First-principles data

Task: estimate the PBEsol result for Bi₃CoMn (Cmmm) (shear strain of +3.6% between the [001] and [010] directions).
Answer: mean nearest-neighbour (NN) spacing 2.660 angstrom, min. Co–1NN distance 2.573 angstrom and longest Co bond length in the first coordination shell 2.719 angstrom

Task: estimate the r2SCAN result for Cr4CP3 (C2).
Answer: min. Cr–1NN distance 1.862 angstrom and longest Cr bond length in the first coordination shell 2.708 angstrom

Task: estimate the HSE06 result for Ga₃Zn₄AgY₂ (P4̄m2).
Answer: computed band-gap energy 0.00 eV

Q: What does PBEsol give for BaO6Br2 (C2/c)?
A: The B0 is 21 GPa.

Q: What does PBEsol give for SrGeS₂ (P4/mmm)?
A: The mean atomic volume is 23.3 Å3/atom.

Task: estimate the MACE-MPA-0 (machine-learned potential) result for NiPdCo (Imm2) (remark: without LO-TO splitting).
Answer: highest Γ-point phonon frequency 210 cm^-1

Q: What does PET-OMat-S (machine-learned potential) give for Au₅Sr (P6/mmm)?
A: The GH is 18.99 GPa, the E_VRH is 53.09 GPa, the single-crystal elastic constant C11 is 104.3 GPa, the single-crystal elastic constant C12 is 65.45 GPa, the single-crystal elastic constant C13 is 81.57 GPa and the single-crystal elastic constant C33 is 134.4 GPa.

Task: estimate the HSE06 result for MnCu₂GeS₂Te₂ (C2).
Answer: computed band-gap energy 0.95 eV

When unstrained GeO2 (P42/mnm) is measured, the volume is 9.26 Å³/atom (diffraction).
Task: estimate the HSE06 result for alpha-cristobalite germanium(IV) oxide (+1% axial strain in the [100] direction).
Answer: mean atomic volume 15.7 Å3/atom

Q: What does AM05 give for Ir₆ZrHfB (F4̄3m) ((001) biaxial strain, ε = -1.5%)?
A: The computed band-gap energy is 0.00 eV.

Task: estimate the PBEsol+D3 result for LaSnO2Br (I4mm) (remark: doubtful: it includes the strain energy of another functional's geometry).
Answer: enthalpy of formation -2.40 eV per atom

Q: What does MACE-MPA-0 (machine-learned potential) give for CrNb₇ (I4/mmm) (remark: without LO-TO splitting)?
A: The highest Γ-point phonon frequency is 223 cm^-1.

Task: estimate the PBEsol result for Mn₆Cd₄TeS₃Se₆ (Pm) (same cell size and shape as Cd₄Zn₆TeS₃Se₆).
Answer: computed band-gap energy 0.00 eV

Task: estimate the PET-OMAD-S (machine-learned potential) result for AuPd₂Te₆ (P3̄1m) ((0001) biaxial strain, ε = +1.2%).
Answer: E_strain 2.122 meV per atom and average in-plane normal stress (+ tensile, − compressive) 1.154 GPa

Q: What does GLLB-SC give for GaCd₂AgS₄ (Pmn2₁)?
A: The mh* (harmonic average over directions) is 0.563 m0.

Q: What does HSE06 give for Al₁₂NbHf₃ (Im3̄m)?
A: The computed band-gap energy is 0.00 eV.

Q: What does HSE06 give for SbNbO₄ (Cmc2₁)?
A: The enthalpy of formation is -2.17 eV per atom.

Q: What does PBEsol give for MgCdS2 (P-4m2) (on the lattice of MgCdSe2)?
A: The single-crystal elastic constant C33 is 46.98 GPa, the single-crystal elastic constant C44 is 26.36 GPa, the VRH Poisson's ratio is 0.236, the polycrystalline longitudinal sound velocity is 4.325 km s⁻¹, the transverse sound velocity vt of the polycrystalline aggregate is 2.543 km s⁻¹ and the elastic-constant Debye temperature TD is 279.6 K.

Q: What does HSE06 give for Sr2UZnO6 (Fm-3m) (remark: doubtful)?
A: The mh* (harmonic average over directions) is 1.209 m0.

Q: What does LDA give for Cd₂SnCaO₄ (Aem2) (remark: doubtful: it includes the strain energy of another functional's geometry)?
A: The relative energy E_rel (reference: Pmm2 ordering) is -88.61 meV per atom.

Q: What does HSE06 give for AlGa₂In₄As₇ (C2)?
A: The computed band-gap energy is 0.94 eV.

Q: What does PET-OMat-S+D3(BJ) (machine-learned potential) give for Ni₂Pd₂TiZr₂As₄ (Pm)?
A: The enthalpy of formation is -0.81 eV per atom.

Q: What does vdW-DF-cx give for TaZr₃C₂N₂ (R3̄m)?
A: The N(E) within ~0.2 eV of EF is 0.302 states/eV per atom.

Task: estimate the PBEsol result for AlIn₅P₂As₄ (P4mm) (+1% axial strain in the [110] direction).
Answer: N(E) within ~0.4 eV of EF 0.458 states/eV per atom, E_strain 0.797 meV per atom and longitudinal stress in uniaxial tension (+) or compression (−) 1.270 GPa